{"compound": "Cs2LiRhF6", "space_group": "P-3m1, #164", "system": "uniaxially strained by +1% along [11-20]", "method": "DFT-PBEsol", "E_strained − E_unstrained [meV per atom]": 0.177, "applied uniaxial stress (σ > 0 for tension) [GPa]": 0.344}
{"compound": "Cr2RhPt", "space_group": "Cmmm, #65", "system": "at the lattice parameters of V2RhPt", "method": "rev-vdW-DF2", "N(E) within ~0.2 eV of EF [states/eV per atom]": 1.229, "mean magnitude of the group velocity on the Fermi surface [10⁵ m/s]": 3.033, "spin polarisation in the vicinity of the Fermi level [%]": 33.92, "maximum local spin moment [μ_B]": 0.556}
{"compound": "Mo4Re", "space_group": "I4/m, #87", "method": "DFT-r2SCAN", "N(E) within ~0.2 eV of EF [states/eV per atom]": 0.763}
{"compound": "Li2RaGeSe4", "space_group": "I-42m", "system": "-2.4% uniaxial strain along [100]", "method": "DFT-PBEsol", "electron effective mass m* [m0]": 0.39}
{"compound": "K2AgCoCl6", "space_group": "P-3m1, #164", "method": "DFT-r2SCAN", "remark": "without LO-TO splitting", "highest Γ-point phonon frequency [cm-1]": 327}
{"compound": "C10H6Tl2F4N4", "space_group": "C2/m, #12", "system": "at 4 GPa", "method": "DD-r2SCANH", "calculated bandgap [eV]": 3.72}
{"compound": "Ag3Al5", "space_group": "Cm", "method": "EAM (force field)", "remark": "without LO-TO splitting", "highest Γ-point phonon frequency [cm-1]": 288}
{"compound": "La4Al3Ga", "space_group": "C2/m, #12", "method": "PET-OMAD-S (machine-learned potential)", "V/N [Å3/atom]": 25.0}
{"compound": "Hg2Mg3SSe4", "space_group": "R3m, #160", "system": "uniaxially strained by +0.8% along [0001]", "method": "DFT-HSE06", "V/N [Å3/atom]": 26.9}
{"compound": "LiHgSeH", "space_group": "R-3m, #166", "method": "DFT-HSE06", "electron effective mass m* [m0]": 0.16}
{"compound": "Mg6Ag2Ga", "space_group": "P-3m1, #164", "method": "SOGGA", "V/N [Å3/atom]": 19.1}
{"compound": "BaNi3", "space_group": "R-3m, #166", "system": "+1.5% biaxial strain parallel to (0001)", "method": "DFT-r2SCAN", "N(E) within ~0.2 eV of EF [states/eV per atom]": 0.854, "mean magnitude of the group velocity on the Fermi surface [10⁵ m/s]": 3.046, "E_strained − E_unstrained [meV per atom]": 6.384, "⟨σ∥⟩ (tension positive) [GPa]": 3.510}
{"compound": "defect chalcopyrite cadmium aluminum selenide", "system": "+0.8% biaxial strain parallel to (001)", "measured": "unstrained CdAl2Se4 (I-4): band gap = 3.08 eV (13 K, optical energy gap)", "method": "HSE06@PBE", "calculated Eg (direct) [eV]": 2.932}
{"compound": "FePd6Co", "space_group": "P4/mmm", "method": "PET-OMat-S (machine-learned potential)", "C44 [GPa]": 89.78, "Poisson's ratio (Hill)": 0.308, "longitudinal sound velocity vl (polycrystalline) [km/s]": 4.611, "transverse elastic wave velocity in the polycrystal [km/s]": 2.431, "θD from the mean sound velocity [K]": 331.4}
{"compound": "AuZn5", "space_group": "P21/m", "system": "-2.25% biaxial strain in the (010) plane", "method": "DFT (LDA)", "N(E) within ~0.4 eV of EF [states/eV per atom]": 0.254}
{"compound": "RaAg2SiSe4", "space_group": "I222, #23", "method": "PET-MAD-S 1.6 (machine-learned potential)", "remark": "doubtful: it relaxed to a cell whose proportions differ from the given one's by over 8%", "lowest Γ-point phonon frequency excluding acoustic modes (imaginary reported as negative) [cm-1]": 35.18}